First-principles data

formula & symmetry & system & functional & remark & result & observed \\
\hline
anatase titanium(IV) oxide & I4₁/amd, no. 141 & under 9 GPa & GW (G0W0 from PBE) & - & theoretical bandgap 3.52 eV & TiO2 (anatase, I41/amd) at ambient pressure: band gap = 3.3 eV (298 K, stated as direct) \\
CuC₂N₂Te₂ & C2/m, no. 12 & - & PBE+D3(BJ) & - & DOS within ~0.2 eV of EF 0.114 states/eV per atom & - \\
KBe₂BO₃F₂ & R32, no. 155 & - & mBJ & - & mh* (harmonic average over directions) 3.876 m_e & - \\
Mg4ZnO5 & I4/mmm & - & DFT (LDA) & - & mean atomic volume 9.3 Å³ per atom & - \\
TiSnTaS₆ & P3m1, no. 156 & +2% biaxial strain parallel to (0001), zero out-of-plane strain & LDA (VWN) & - & DOS within ~0.2 eV of EF 0.331 states/eV per atom & - \\
WMoS₂Se₂ & Pm, no. 6 & - & rev-vdW-DF2 & - & theoretical bandgap 0.84 eV & WMoS2Se2 (alloy, P63/mmc): optical gap = 1.74 eV (nanostructure, UV-Vis absorbance) \\
NaCl-type barium monosulfide & - & - & PBE+D3(BJ) & - & mean atomic volume 33.0 Å³ per atom & volume = 32.58 Å³/atom (diffraction) \\
EuCd2P2 & P-3m1 & at 6 GPa & DFT (LDA) & doubtful & DOS within ~0.2 eV of EF 0.208 states/eV per atom; spin polarization around the Fermi energy 85.20 % & - \\
Ta3VO10 & Pm & -3% uniaxial strain along [010] & DFT-PBE & - & first-shell O bond distance (max.) 2.259 Å; avg. transverse strain εT 0.953 % & - \\
LaTi2Ga2Sb & P4mm & at 2 GPa & DFT-PBE & - & theoretical bandgap 0.00 eV & - \\
BeSc₂P₂S & P-6m2, no. 187 & under 6 GPa & revPBE & doubtful: the gap is so narrow that the bands may be crossed or inverted & theoretical bandgap 0.11 eV & - \\
Ti₂WMoS₈ & P3m1, no. 156 & +3.6% shear deformation between [1-100] and [11-20] & DFT-PBE & - & DOS within ~0.4 eV of EF 0.195 states/eV per atom & - \\
2H delafossite silver cobaltite & - & (0001) plane strained biaxially by +2.25% & DFT (r2SCAN) & - & lowest optical phonon frequency at Γ (imaginary shown as negative) 39.15 cm-1 & - \\
NaLiFe₂F₆ & Amm2, no. 38 & - & DFT-PBEsol & - & mean atomic volume 10.7 Å³ per atom & - \\
InGaAs₂ & P3m1, no. 156 & (10-10) plane strained biaxially by -3% & PET-OMat-S (machine-learned potential) & - & lowest optical phonon frequency at Γ (imaginary shown as negative) 37.88 cm-1 & - \\
ZnCd₃O₄ & P-43m, no. 215 & +1.5% uniaxial deformation along [001] & DFT (r2SCAN) & - & E(ε) − E(0) 0.251 meV atom⁻¹; applied uniaxial stress (σ > 0 for tension) 0.401 GPa & - \\